DFT results

tetragonal Au8Ag (I4/mmm) by SevenNet-l3i5 (machine-learned potential) → C44 12.70 GPa, Voigt-Reuss-Hill Poisson ratio ν_VRH 0.455, isotropic aggregate VP 2.921 km/s, vt (polycrystal) 0.840 km/s, θD from the mean sound velocity 108.6 K
RuCoCuAl (P4mm), +4.5% shear strain between [001] and [110] by PBEsol+SOC → computed band gap 0.00 eV
BaZrPbO5 (C2/c), -0.5% biaxial strain in the (100) plane by r²SCAN → V/N 16.6 Å^3/atom
Cu2ZnSnS4 (I-4), -1.2% uniaxial strain along [110] by SG4 → V/N 19.3 Å^3/atom; vs measured: unstrained Cu2ZnSnS4 (I-4): volume = 20.02 Å³/atom (293 K, diffraction)
trigonal Mn5HgSe3Te3 (P3m1) by r²SCAN (remark: doubtful: it includes the strain energy of another functional's geometry) → formation energy from the elements -0.60 eV per atom
orthorhombic TaMoAuAl5 (Pmm2), +1% biaxial strain in (100), no Poisson relaxation by TM → electronic density of states near the Fermi level (within about 0.2 eV) 0.300 states/eV per atom
Mo4W5 (C2/m), -2% biaxial strain in the (001) plane by PET-MAD-S 1.6 (machine-learned potential) → V/N 15.5 Å^3/atom
orthorhombic Nb2WHfO8 (Cmmm), with the lattice vectors of Nb2WTiO8 by HSE06 (remark: doubtful) → computed band gap 0.35 eV
tetragonal UFe4Si4 (I4/m), (001) plane strained biaxially by +2.4% by PBEsol (remark: not the ground state) → electronic density of states near the Fermi level (within about 0.2 eV) 1.204 states/eV per atom, spin polarisation in the vicinity of the Fermi level 54.38 %, maximum atom-resolved spin moment 1.984 μ_B, energy relative to the unstrained structure 10.72 meV/atom
tetragonal USbBi (P4/nmm), +3.6% biaxial strain in (001), no Poisson relaxation by HISS → electronic density of states near the Fermi level (within about 0.4 eV) 0.318 states/eV per atom, maximum atom-resolved spin moment 2.085 μ_B
InBAs2 (P3m1) by RPA@r²SCAN → formation energy from the elements 0.17 eV per atom
orthorhombic MoCr2C (Cmcm), ε_[100] = -0.75%, uniaxial by PBEsol → electronic density of states near the Fermi level (within about 0.2 eV) 0.719 states/eV per atom, energy relative to the unstrained structure 0.667 meV/atom, uniaxial stress (tension positive) -2.617 GPa
monoclinic BaAl4O7 (C2/c), ε_[001] = +2.4%, uniaxial by MACE-MPA-0 (machine-learned potential) → V/N 14.5 Å^3/atom
orthorhombic YInRu2O7 (Imma) by r²SCAN-L (remark: not the ground state) → net magnetization 0.15 μ_B/atom
cubic Mn4RhPt (F-43m) by r²SCAN (remark: not the ground state) → electronic density of states near the Fermi level (within about 0.2 eV) 1.062 states/eV per atom, spin polarisation in the vicinity of the Fermi level 38.05 %, maximum atom-resolved spin moment 1.602 μ_B
monoclinic W2Mo2P5As3 (Cm), at a pressure of 6 GPa by optB88-vdW → electronic density of states near the Fermi level (within about 0.4 eV) 0.211 states/eV per atom